| crystal | space group | case | method | remark | result | measured |
|---|---|---|---|---|---|---|
| PtZr3S6Se2 | R-3m | uniaxial strain ε = -0.8% along [0001] | HSE06 | - | theoretical smallest direct gap 1.122 eV; energy relative to the unstrained cell 0.374 meV/atom; uniaxial stress, positive in tension -0.571 GPa | - |
| Sc2Ir4SnGe | P4/nmm | - | r²SCAN+rVV10 | - | volume 15.7 Å³/atom | - |
| Cr3NbV2N6 | P3m1 | - | PBEsol | doubtful | volume 8.8 Å³/atom | - |
| La2Au3AlSn4 | P-4m2 | - | HSE06 | doubtful: it includes the strain energy of another functional's geometry | formation energy -0.61 eV/atom | - |
| AgIn2AsS4 | Pmn21 | - | MACE-MPA-0 (machine-learned potential) | doubtful: it relaxed to a cell whose proportions differ from the given one's by over 8% | formation energy -0.18 eV/atom | - |
| V2Sn | I4/mmm | +3% biaxial strain in the (001) plane | mBEEF | - | volume 15.9 Å³/atom | - |
| wurtzite zinc sulphide | - | +3% (11-20) biaxial strain | CHGNet 0.3.0 (machine-learned potential) | without LO-TO splitting | highest zone-center phonon frequency 279 cm-1 | unstrained ZnS (F-43m): highest zone-centre phonon 276.9 cm⁻¹ (inelastic neutron scattering at room temperature) |
| VCo4Al3 | P4/mmm | - | RPA@PBEsol | doubtful: it includes the strain energy of another functional's geometry | formation energy -0.40 eV/atom | - |
| Y4Rh2Co2BC | I4/mmm | -0.5% uniaxial strain along [001] | PBEsol | - | lattice constant a 6.931 Å; lattice constant c 7.159 Å; density 6.780 g/cm³; mean distance to the nearest neighbour 2.286 Å; shortest distance from Co to its first shell of neighbours 1.765 Å; longest distance from Co to its first shell of neighbours 1.814 Å | - |
| C12H10N2Te2 | P1 | - | HSE06+D3(BJ) | - | theoretical smallest direct gap 2.486 eV | - |
| Hf4MnFe3 | P4/mmm | - | PBEsol | - | theoretical band gap 0.00 eV | - |
| In2SSe2 | R3m | on the lattice of Sb2SSe2 | optB88-vdW | - | theoretical smallest direct gap 0.565 eV | - |
| Cd3FeGe2O8 | Pmc21 | - | r2SCAN | - | largest spin moment on one atom 3.730 μB | - |
| KOsOCl4 | C2/m | +0.8% uniaxial strain along [010] | r²SCAN+D3(BJ) | - | longest distance from O to its first shell of neighbours 1.868 Å; mean transverse strain -0.261 % | - |
| Y2CoNi4Si3 | P-4m2 | under an applied pressure of 2 GPa | PBEsol | - | density of states within about 0.2 eV of the Fermi level 0.825 states/eV per atom; spin polarisation near the Fermi level -20.68 %; largest spin moment on one atom 1.463 μB; magnetocrystalline anisotropy (positive for an easy axis) -0.040 meV/atom; magnetocrystalline anisotropy per volume (positive for an easy axis) -0.456 MJ/m³; orbital moment of the most magnetic element 0.100 μB | - |
| Ag2SnPbTe4 | Fmm2 | fixed Ag2SnGeTe4 cell | HSE06 | doubtful | theoretical band gap 0.66 eV | - |